PBE predicts that Cu3TaSe3S (space group R3m) has an E_f of -0.55 eV/atom.

TPSS predicts that HfSiO₄ (space group Fmmm) (remark: doubtful: it includes the strain energy of another functional's geometry) has an E_f of -3.06 eV/atom. In the lab, HfSiO4 (hafnon (zircon structure), I41/amd) shows a formation enthalpy of -2050.6 kJ/mol (298 K, drop solution calorimetry).

MACE-MPA-0 (machine-learned potential) gives a free-standing 2D crystal of ZrTiTe₄ (space group P2/m) (layer number N = 1) (remark: doubtful: it includes the strain energy of another functional's geometry) an E_f of -0.79 eV/atom.

PET-OMAD-S+D3(BJ) (machine-learned potential) predicts that Al3InP2As2 (space group P1) has an E_f of -0.35 eV/atom.

rev-vdW-DF2 predicts that Zr2N (space group P42/mnm) has an E_f of -1.40 eV/atom.

PBE predicts that K₂Sn₂AsSb (space group P3m1) has an E_f of -0.36 eV/atom.

LDA predicts that a free-standing 2D crystal of ZrVAs₂Cl₂ (space group Pm) (layer number N = 1) (remark: doubtful: it includes the strain energy of another functional's geometry) has an E_f of -0.76 eV/atom.

PET-OMAD-S (machine-learned potential) gives a free-standing 2D crystal of Td-WTe₂ (layer number N = 1) (remark: doubtful: it includes the strain energy of another functional's geometry) an E_f of -0.06 eV/atom.

PET-MAD-S 1.6 (machine-learned potential) gives PbCdSeTe (space group R3m) an E_f of -0.56 eV/atom.

PBE predicts that MgZnAl₄O₈ (space group F4̄3m) (remark: doubtful: it includes the strain energy of another functional's geometry) has an E_f of -2.79 eV/atom.

LAK gives ScAlO₃ (space group R3c) (remark: doubtful: it includes the strain energy of another functional's geometry) an E_f of -3.56 eV/atom.

PW91 predicts that GeSe₂ (space group Fdd2) (remark: doubtful: it includes the strain energy of another functional's geometry) has an E_f of -0.26 eV/atom. Measurements on GeSe2 (P21/c) find a formation enthalpy of -102 kJ/mol (by combustion calorimetry in fluorine).

PET-MAD-S 1.6 (machine-learned potential) predicts that WMoCuAl₅ (space group P4/mmm) has an E_f of -0.23 eV/atom.

LDA predicts that a free-standing 2D crystal of Bi₂Te₂Se (space group R3̄m) (layer number N = 1) has an E_f of -0.22 eV/atom.

r2SCAN gives BaPbSr₂Hf₄O₁₂ (space group P4/mmm) an E_f of -3.51 eV/atom.

r2SCAN predicts that Be₂YNbSi₂ (space group P3̄m1) has an E_f of -0.59 eV/atom.

r2SCAN predicts that a free-standing 2D crystal of GeSb₂Te₄ (space group R3m) (layer number N = 1) (remark: doubtful: it includes the strain energy of another functional's geometry) has an E_f of -0.08 eV/atom.

LDA gives CaFe₂PAs (space group I4mm) (remark: doubtful: it includes the strain energy of another functional's geometry) an E_f of -0.84 eV/atom.

LDA predicts that YGaAlN₃ (space group Cm) (remark: doubtful: it includes the strain energy of another functional's geometry) has an E_f of -1.36 eV/atom.

PBE predicts that SrSiN₂ (space group P2₁/c) (remark: doubtful: it includes the strain energy of another functional's geometry) has an E_f of -1.18 eV/atom.

LDA predicts that spinel CdIn2O4 (space group Fd-3m) has an E_f of -1.65 eV/atom.

rSCAN gives MoSeTe (space group Pm) (remark: doubtful: it includes the strain energy of another functional's geometry) an E_f of -0.51 eV/atom.

PBEsol predicts that In4Al3GaSb8 (space group I-4m2) has an E_f of -0.08 eV/atom.

MACE-MPA-0+D3(BJ) (machine-learned potential) gives CaO an E_f of -3.25 eV/atom. When it is measured, the formation enthalpy is -635.09 kJ/mol.